Al<sub>2</sub>AsGa<sub>2</sub>P<sub>2</sub>Sb in Pmm2, No. 25 | MN15-L | average electron effective mass 0.29 mₑ
Co6Zn3Si2Ge in Cmmm, -2% biaxial strain in the (001) plane | GGA-PBEsol | mean atomic volume 10.9 Å^3/atom
BaAu2P4 in Fddd | HSE | formation energy per atom -0.54 eV per atom
Cr<sub>5</sub>N<sub>2</sub>NiPt<sub>2</sub> in I4/mmm, No. 139 | PET-OMat-S (machine-learned potential) | K<sub>0</sub> 148 GPa
Nb<sub>6</sub>PdTa in I4/mmm, No. 139 | HSE | mean atomic volume 17.5 Å^3/atom
Al<sub>2</sub>MnTi in P4/mmm, No. 123 | optB88-vdW | net spin moment 0.59 μ_B/atom
Bi<sub>2</sub>Se<sub>3</sub> in P2<sub>1</sub>/m, No. 11, -4.5% (100) biaxial strain, out-of-plane dimension fixed | GGA-PBEsol | E<sub>strain</sub> 32.37 meV atom⁻¹ | half-trace of the in-plane stress tensor (compression negative) -4.210 GPa
Hf<sub>2</sub>S<sub>3</sub>Se<sub>3</sub>Zr in P3m1, No. 156, under 1 GPa | HSE06+D3 | lowest optical-branch frequency at the BZ center (negative for an imaginary mode) 17.62 1/cm
CuGa<sub>3</sub>Sb<sub>2</sub>Te<sub>2</sub> in P-4m2, No. 115 | SOGGA | formation energy per atom -0.14 eV per atom
GeSn in P6<sub>3</sub>mc, No. 186, uniaxial ε_[0001] = +1%, ε<sub>⊥</sub> = 0 | mBEEF | density of electronic states g(E) within roughly 0.2 eV on either side of the Fermi level 0.022 states/eV per atom
B<sub>2</sub>HfPbSe<sub>6</sub> in R-3, No. 148 | DFT-LDA | mean atomic volume 23.9 Å^3/atom
As<sub>2</sub>Cr<sub>3</sub>O<sub>2</sub>Sr<sub>2</sub> in I-4m2, No. 119, under 4 GPa | r²SCAN | net spin moment 0.34 μ_B/atom
Ta6O in C2/m, +2.4% biaxial strain in the (001) plane | r²SCAN | lowest optical-branch frequency at the BZ center (negative for an imaginary mode) 103.4 1/cm
Ti3Pt in Pm-3n | HISS | density of electronic states g(E) within roughly 0.4 eV on either side of the Fermi level 0.804 states/eV per atom
Ag<sub>6</sub>AlEu<sub>2</sub>Ga<sub>3</sub> in P-6m2, No. 187 | HSE | formation energy per atom -0.24 eV per atom
LiRuF6 in P312, +3% biaxial strain in the (11-20) plane | r²SCAN | net spin moment 0.38 μ_B/atom
MgHf2In3 in P2/m | r²SCAN | lattice parameter a 4.194 angstrom | cell length b 4.467 angstrom | c-axis length 7.140 angstrom | crystallographic density D<sub>x</sub> 9.425 g/cm³ | avg. NN distance r<sub>NN</sub> 3.050 angstrom | Mg–neighbour distance averaged over the 12 closest atoms 3.115 angstrom
AlCa<sub>4</sub>InLa<sub>2</sub>O<sub>2</sub> in I4/mmm, No. 139 | MACE-MPA-0 (machine-learned potential) | Debye temperature (elastic) 341.7 K
MoSTe in C2/m, on the lattice of HfSTe | rVV10 | density of electronic states g(E) within roughly 0.2 eV on either side of the Fermi level 1.088 states/eV per atom | spin polarization ratio near the Fermi energy 46.59 % | maximum atom-resolved spin moment 1.606 Bohr magnetons
hexagonal close-packed Zr | TPSS | mean atomic volume 23.0 Å^3/atom; vs experiment: volume = 23.28 Å³/atom (diffraction)
Al<sub>6</sub>InSb<sub>7</sub> in R3m, No. 160 | r²SCAN (remark: without LO-TO splitting) | maximum zone-center phonon frequency (no LO-TO splitting) 330 1/cm
Br<sub>2</sub>CdCl<sub>2</sub>K<sub>2</sub> in C2/m, No. 12 | PET-OMAD-S (machine-learned potential) | formation energy per atom -1.54 eV per atom
GeIrTi in F-43m, No. 216 | rSCAN | density of electronic states g(E) within roughly 0.4 eV on either side of the Fermi level 1.073 states/eV per atom
monoclinic LaNbO<sub>4</sub>, uniaxially strained by +1.6% along [001] | SevenNet-0 (machine-learned potential) (remark: doubtful) | E<sub>strain</sub> 0.685 meV atom⁻¹ | σ<sub>uniaxial</sub> (tensile > 0) 0.932 GPa